Calculated properties

Q: What does DFT-r2SCAN give for ThRu2Ge2 [I4/mmm] (+1.6% uniaxial strain along [110], other dimensions held)?
A: The calculated bandgap energy is 0.00 eV.

Q: What does HSEsol give for In3ScAl2N6 [P31m] (-1.6% uniaxial strain parallel to [11-20])?
A: The calculated bandgap energy is 2.17 eV.

Task: estimate the DFT-PBEsol result for HfSnO4 [P2/c].
Answer: calculated bandgap energy 3.31 eV

Q: What does DFT-HSE06 give for HfTi3O8 [Immm]?
A: The calculated bandgap energy is 3.54 eV.

Q: What does PBE+SOC give for rock-salt germanium monosulfide (remark: doubtful: so small a gap may close between the k-points)?
A: The calculated bandgap energy is 0.04 eV.
In the lab, GeS (Pnma) shows a band gap of 1.59 eV (single crystal, room-temperature absorption).

Q: What does DFT (LDA) give for KScSTe [R3m]?
A: The calculated bandgap energy is 0.42 eV.

Q: What does DFT-r2SCAN give for FePtCdPb [P4mm]?
A: The calculated bandgap energy is 0.00 eV.

Task: estimate the PBEsol0 result for NaLiTa2Se6 [R32] (remark: doubtful: a single step from semilocal orbitals may not be sound here).
Answer: calculated bandgap energy 0.57 eV